{"compound": "alpha-Ca", "method": "vdW-DF2", "a [Å]": 5.484, "experiment": "a = 5.59 Å"}
{"compound": "Sr₂SnSe₅", "space_group": "P2₁2₁2", "method": "r²SCAN+rVV10", "a [Å]": 12.113, "unit-cell edge length b [Å]": 16.569, "c [Å]": 8.609, "experiment": "a = 12.057, b = 16.583, c = 8.639 Å (293 K, diffraction, on the paper's own axes)"}
{"compound": "NaBaP₃O₉", "space_group": "P2₁2₁2₁", "method": "PBE0", "a [Å]": 5.852, "unit-cell edge length b [Å]": 11.152, "c [Å]": 12.368, "experiment": "a = 5.785, b = 11.055, c = 12.278 Å (diffraction, on the paper's own axes)"}
{"compound": "SiI₄", "space_group": "Pa3̄", "method": "r²SCAN+D3", "a [Å]": 11.952, "experiment": "a = 12.01 Å (cubic)"}
{"compound": "tetrahedrite Cu₁₂Sb₄S₁₃", "method": "r²SCAN+D3", "a [Å]": 10.228, "experiment": "a = 10.327 Å (tetrahedrite, 298 K, X-ray diffraction)"}
{"compound": "perovskite NaMnF₃", "method": "r²SCAN+U", "a [Å]": 5.756, "unit-cell edge length b [Å]": 7.968, "c [Å]": 5.506, "experiment": "a = 5.747, b = 8.004, c = 5.548 Å (diffraction, on the paper's own axes)"}
{"compound": "D022 TaAl₃", "space_group": "I4/mmm", "method": "HSE06+D3", "a [Å]": 3.779, "c [Å]": 8.396, "experiment": "a = 3.84 Å (tI8)"}
{"compound": "Be", "space_group": "P6₃/mmc", "method": "PBE0", "a [Å]": 2.264, "c [Å]": 3.548, "experiment": "a = 2.285, c = 3.581 Å (hcp, 291 K)"}
{"compound": "tetragonal scheelite BiVO₄", "space_group": "I4₁/a", "method": "PBE+D3", "a [Å]": 5.134, "c [Å]": 11.670, "experiment": "a = 5.147, c = 11.722 Å (tetragonal scheelite type)"}
{"compound": "MgAgAs-type HfNiSn", "method": "RPBE", "a [Å]": 6.171, "experiment": "a = 6.08 Å (half-Heusler, MgAgAs type)"}
{"compound": "zinc-blende GaAs", "space_group": "F-43m", "method": "optB86b-vdW", "a [Å]": 5.704, "experiment": "a = 5.65 Å (unstrained)"}
{"compound": "Cu3Au-type Pd₃Sn", "method": "optB88-vdW", "a [Å]": 4.038, "experiment": "a = 3.97 Å (cubic (fcc))"}